DFT results

## Co8AuGe8Te7 in #1
r²SCAN results
average volume per atom: 17.7 A^3/atom

## petedunnite (CaZnSi2O6) in #15
HSEsol results
average volume per atom: 10.9 A^3/atom
experimental value: volume 11.10 Å³/atom (298 K, diffraction)

## NaGaTe2 in #122
r²SCAN results
average volume per atom: 34.0 A^3/atom

## Cu2GeTeSe2 in #44
r²SCAN results
average volume per atom: 23.3 A^3/atom

## Cu2ZnSiSe2S2 in #7
r²SCAN results
average volume per atom: 19.5 A^3/atom

## AlB2-type CaSi2 in P6/mmm
r²SCAN results
average volume per atom: 20.4 A^3/atom
experimental value: CaSi2 (P-3m1): volume 22.25 Å³/atom (diffraction)

## Y7In8GeTe16 in #166
r²SCAN results
average volume per atom: 33.3 A^3/atom

## Cd16Zn7SnSe16S8 in Pm
HSEsol results
average volume per atom: 25.2 A^3/atom